Calculated properties

| compound | method | remark | result | measured |
|---|---|---|---|---|
| vertical BiOCl/SbI$_{3}$ heterostructure of monolayers | r²SCAN+rVV10 with HSE06 band edges | this method failed a lab check: barrier for holes | VBO (SbI$_{3}$ − BiOCl) 1.73 eV | - |
| tetragonal BaCu$_{2}$O$_{2}$ (001)/tetragonal BaTe$_{3}$ (001) interface | r²SCAN+rVV10 with HSE06 band edges | - | VBO (BaCu$_{2}$O$_{2}$ − BaTe$_{3}$) 0.139 eV; CBO (BaCu$_{2}$O$_{2}$ − BaTe$_{3}$) 1.34 eV | - |
| calcite calcium carbonate | r²SCAN+rVV10 | - | G-modulus 34 GPa; Young's modulus of elasticity 90 GPa | shear modulus 32 GPa (295 K, Voigt-Reuss-Hill average of measured elastic constants), Young's modulus 88.3 GPa (polycrystal, 298 K, pressed powder compact, extrapolated to zero porosity, four-point beam flexure) |
| vertical PtSeTe/PtSTe heterostructure of monolayers | r²SCAN+rVV10 | - | binding energy between the layers 14.1 meV Å⁻²; van der Waals gap 3.85 Å; interface dipole 0.0171 eV | - |
| α-Al (110)/tetragonal LaOF (101) interface | r²SCAN+rVV10 | this method failed a lab check: work of separation | work of separation per unit area 1.05 J/m² | - |
| monoclinic LaNbO$_{4}$ (22$\bar{1}$)/orthorhombic TlF$_{3}$ (101) interface | r²SCAN+rVV10 | - | work of separation per unit area 1.52 J/m²; closest atomic contact across the interface 2.10 Å; interface dipole -0.520 eV | - |
| P-4m2 Ga2AsP(112) [zincblende (110)] on R3c BiAlO3(11-20) | r²SCAN+rVV10 with HSE06 band edges | - | VBO (Ga$_{2}$AsP − BiAlO$_{3}$) 2.45 eV; CBO (Ga$_{2}$AsP − BiAlO$_{3}$) 0.525 eV | - |
| cubic LaSe (100)/trigonal SrMg$_{2}$N$_{2}$ (10$\bar{1}$1) interface, lattice match 2 | r²SCAN+rVV10 | - | closest atomic contact across the interface 2.37 Å; interface dipole 0.632 eV | - |
| fcc Cu (100)/orthorhombic InVO$_{4}$ (011) interface | r²SCAN+rVV10 | - | closest atomic contact across the interface 1.92 Å; interface dipole -0.790 eV | - |
| monoclinic As$_{2}$Te$_{3}$ (100)/rhombohedral NaYS$_{2}$ (0001) interface | r²SCAN+rVV10 | - | work of separation per unit area 0.251 J/m²; closest atomic contact across the interface 3.12 Å; interface dipole 1.16 eV | - |
| trigonal PtS$_{2}$ (0001)/trigonal MgI$_{2}$ (0001) interface | r²SCAN+rVV10 | - | work of separation per unit area 0.213 J/m²; closest atomic contact across the interface 3.68 Å; interface dipole 0.191 eV | - |
| Fm-3m Au(111) on Fd-3m C(111) | r²SCAN+rVV10 with HSE06 band edges | this method failed a lab check: a barrier's change between two metals on one substrate | E$_{c}$ − E$_{F}$ at the interface 4.16 eV; E$_{F}$ − E$_{v}$ at the interface 1.14 eV | Au on C (diamond): Schottky barrier for holes 1.71 eV (300 K) |